| Compound | Symmetry | Case | Functional | Remark | Result | experiment |
|---|---|---|---|---|---|---|
| Sc3YB8 | P6/mmm, hexagonal | sulfur atom occupying a boron lattice site (site 1 of 2), 1 in 16 | DFT-LDA | doubtful: it includes the strain energy of another functional's geometry | substitution energy E_sub -0.35 eV | - |
| Bi5AlGa4 | Cm, monoclinic | germanium atom occupying a gallium lattice site (site 1 of 2), 1 in 12 | r²SCAN | - | density of states within about 0.4 eV of the Fermi energy 0.117 states/eV per atom | - |
| CoTa2 | I4/mcm, tetragonal | (101) surface plane, 7.7 Å film | PET-MAD-S 1.6 (machine-learned potential) | - | surface energy 3.01 J m-2 | - |
| BiFe2Ta2Sb | P-4m2, tetragonal | - | GGA-PBEsol | - | cell volume per atom 17.5 Å³ per atom | - |
| Pb3SnSSe2Te | Pmmm, orthorhombic | - | PET-OMat-S (machine-learned potential) | - | elastic Debye temperature θD 185.3 K | - |
| wurtzite zinc sulfide | - | (11-20) surface plane, 7.7 Å film | GGA-PBE | - | ionization potential 6.23 eV | ZnS (phase not stated): ionisation energy 7.5 eV |
| InTe | P-6m2 | - | r2SCAN+D3(BJ) | - | direction-averaged hole mass mh (harmonic mean) 0.182 m_0 | InTe (tetragonal, I4/mcm): hole mass 0.26 m_e |
| AlN | F-43m | - | r²SCAN | - | cell volume per atom 10.4 Å³ per atom | AlN (P63mc): volume 10.43 Å³/atom (diffraction) |
| BaMnGe | P4/nmm | (100) surface, 9.9 Å film | r²SCAN | doubtful: this method may have relaxed the cell to another structure than the given one | work function 2.48 eV | - |
| AlNaSSe | R3m, rhombohedral | (11-20) surface plane, 16.2 Å film | PBE0@PBE | - | calculated direct band gap 3.687 eV | - |
| Ga2InSe3 | Cm, monoclinic | ultrathin sheet, 2 layers | HSE06@PBE | - | calculated direct band gap 1.993 eV | - |
| ZnSiO3 (zinc metasilicate) | Cm, monoclinic | neutral oxygen-site vacancy (site 1 of 6), 40-atom cell | GGA-PBE | doubtful: the cells may differ in a second way, such as a distortion that only some of them made, so their differences needn't come from the stated change | calculated largest eigenvalue gap in the neighborhood of the Fermi level 1.319 eV; calculated electronic gap between occupied and empty levels 1.319 eV | - |
| InOF | Fddd | Zn substituting for In, 1 in 8 | GGA-PBE | - | unit cell dimension a 7.078 Å; b-axis lattice constant 8.438 Å; lattice parameter c 10.38 Å; mean dopant–neighbour distance over the 6 closest atoms 2.113 Å; ΔV_atom/V_atom -2.091 % | - |
| Heusler AlMn2V | - | (110) surface plane, 10.1 Å film | GGA-PBE | doubtful: it includes the strain energy of another functional's geometry | surface energy 2.44 J m-2 | - |
| GeSiO4 | Pc, monoclinic | (010) surface plane, 7.1 Å film | HSE06@PBE | - | calculated direct band gap 4.958 eV | - |
| ZrHf2Se4Te2 | C2/m, monoclinic | - | DFT-LDA | - | density of states within about 0.2 eV of the Fermi energy 0.181 states/eV per atom | - |